Calculated properties

- RuRhAl₂ in P4/mmm, periodic 2/2 multilayer: LDA (VWN) calculated energy gap 0.00 eV
- Zr₂HfC₃ in P3̄m1, with the lattice vectors of Zr₂TiC₃: r²SCAN calculated energy gap 0.00 eV
- LaGeSi in P6₃/mmc: GGA-PBE calculated energy gap 0.00 eV
- beta-silicon carbide, uniaxial strain ε = +2.4% along [110]: DFT-LDA calculated energy gap 1.06 eV; vs observed: unstrained SiC (beta, F-43m): band gap 2.4 eV
- TiMoVC₂ in R3m: GGA-PBE calculated energy gap 0.00 eV
- BN in F-43m, -3% biaxial strain in the (001) plane: GW (G0W0@PBE) calculated energy gap 5.69 eV; vs observed: unstrained BN (zincblende, F-43m): band gap 6.4 eV (300 K)
- GaBP₂ in P4̄m2: LAK calculated energy gap 1.10 eV
- cadmium chloride in R3̄m: PBE+D3 calculated energy gap 3.48 eV; vs observed: band gap 6.4 eV (single crystal, near-normal-incidence reflectance)